Calculated properties

When trigonal Ge3C (No. 164) is calculated with LDA, the unit-cell parameter a is 3.698 Å, the lattice parameter c is 12.06 Å, the mass density is 5.346 g/cm3 and the average nearest-neighbor distance ⟨dNN⟩ is 2.149 Å.
We ran GGA-PBEsol on rhombohedral Sb (No. 166) and found that its unit-cell parameter a is 4.314 Å, its lattice parameter c is 11.03 Å, its mass density is 6.826 g/cm3 and its average nearest-neighbor distance ⟨dNN⟩ is 2.920 Å. When it is measured, a = 4.308, c = 11.274 Å (α, 298 K, average of several determinations, X-ray diffraction) and the density is 6.69 g/cm³ (300 K).
We ran GGA-PBEsol on CaSnMoO6 (P312) and found that its unit-cell parameter a is 5.289 Å, its lattice parameter c is 4.932 Å, its mass density is 4.875 g/cm3 and its average nearest-neighbor distance ⟨dNN⟩ is 1.994 Å.
We ran GGA-PBEsol on orthorhombic In4AlSb5 (No. 44) and found that its unit-cell parameter a is 4.572 Å, its b lattice parameter is 22.80 Å, its lattice parameter c is 6.431 Å, its mass density is 5.426 g/cm3, its average nearest-neighbor distance ⟨dNN⟩ is 2.761 Å and its minimum first-shell coordination distance d_min of Al is 2.673 Å.
We ran PBE+D3(BJ) on V2Sn2S7Se (P3m1) (+2% uniaxial strain along [11-20]) and found that its unit-cell parameter a is 3.500 Å, its lattice parameter c is 22.38 Å, its mass density is 4.439 g/cm3, its average nearest-neighbor distance ⟨dNN⟩ is 2.468 Å, its minimum first-shell coordination distance d_min of Sn is 2.532 Å and its maximum first-shell Sn–neighbour separation r_max is 2.552 Å.
When hexagonal Ta2Nb2VMoN6 (No. 174) is calculated with r²SCAN, the unit-cell parameter a is 5.156 Å, the lattice parameter c is 5.729 Å, the mass density is 9.803 g/cm3, the average nearest-neighbor distance ⟨dNN⟩ is 2.058 Å, the minimum first-shell coordination distance d_min of Nb is 2.148 Å and the maximum first-shell Nb–neighbour separation r_max is 2.167 Å.
When monoclinic Ge2STe (No. 8) (under uniaxial strain of +1.2% in the [100] direction) is calculated with GGA-PBE (remark: doubtful), the unit-cell parameter a is 7.621 Å.
We ran r²SCAN on ZrTaNb4N6 (C2/m) and found that its unit-cell parameter a is 16.30 Å, its b lattice parameter is 3.132 Å, its lattice parameter c is 5.434 Å, its mass density is 9.173 g/cm3, its average nearest-neighbor distance ⟨dNN⟩ is 2.196 Å and its cell angle beta (conventional cell) is 108.2 degrees.
When KNaMnF4 (Amm2) is calculated with GGA-PBEsol, the unit-cell parameter a is 5.874 Å, the b lattice parameter is 5.871 Å, the lattice parameter c is 12.49 Å, the mass density is 2.976 g/cm3 and the average nearest-neighbor distance ⟨dNN⟩ is 2.154 Å.
When rhombohedral TaVMoC2 (No. 160) (under uniaxial strain of +3% in the [1-100] direction) is calculated with r²SCAN, the unit-cell parameter a is 3.113 Å, the lattice parameter c is 21.17 Å, the mass density is 10.03 g/cm3, the average nearest-neighbor distance ⟨dNN⟩ is 2.115 Å, the minimum first-shell coordination distance d_min of V is 2.133 Å and the maximum first-shell V–neighbour separation r_max is 2.177 Å.
We ran GGA-PBEsol on orthorhombic NiGe (Pnma) and found that its unit-cell parameter a is 5.326 Å, its b lattice parameter is 3.429 Å, its lattice parameter c is 5.746 Å, its mass density is 8.312 g/cm3, its average nearest-neighbor distance ⟨dNN⟩ is 2.324 Å and its minimum first-shell coordination distance d_min of Ni is 2.324 Å. Experiment gives NiGe (Pnma) a = 5.4, b = 3.45, c = 5.85 Å (powder, X-ray diffraction, on the paper's own axes).
We ran GGA-PBE on orthorhombic YCrB3C (No. 55) and found that its unit-cell parameter a is 5.779 Å, its b lattice parameter is 11.06 Å and its lattice parameter c is 3.501 Å.
When monoclinic In3Ga3N4Sb2 (No. 8) (biaxially strained by +1.5% in the (100) plane) is calculated with GGA-PBEsol, the unit-cell parameter a is 12.63 Å, the b lattice parameter is 3.522 Å, the lattice parameter c is 10.40 Å, the mass density is 6.530 g/cm3, the average nearest-neighbor distance ⟨dNN⟩ is 2.136 Å and the minimum first-shell coordination distance d_min of In is 2.145 Å.
When trigonal Ga2NP (No. 156) is calculated with r²SCAN, the unit-cell parameter a is 3.514 Å, the lattice parameter c is 5.835 Å, the mass density is 4.908 g/cm3, the average nearest-neighbor distance ⟨dNN⟩ is 2.067 Å, the minimum first-shell coordination distance d_min of N is 1.957 Å and the maximum first-shell N–neighbour separation r_max is 2.102 Å.
We ran PBE+U on orthorhombic Eu3AlBi3 (No. 64) and found that its unit-cell parameter a is 20.83 Å, its b lattice parameter is 7.026 Å and its lattice parameter c is 13.80 Å.
We ran GGA-PBEsol on orthorhombic Si5CGe4 (No. 44) (biaxially strained by +1% in the (001) plane) and found that its unit-cell parameter a is 3.769 Å, its b lattice parameter is 19.02 Å, its lattice parameter c is 5.224 Å, its mass density is 3.928 g/cm3, its average nearest-neighbor distance ⟨dNN⟩ is 2.208 Å and its minimum first-shell coordination distance d_min of Si is 1.913 Å.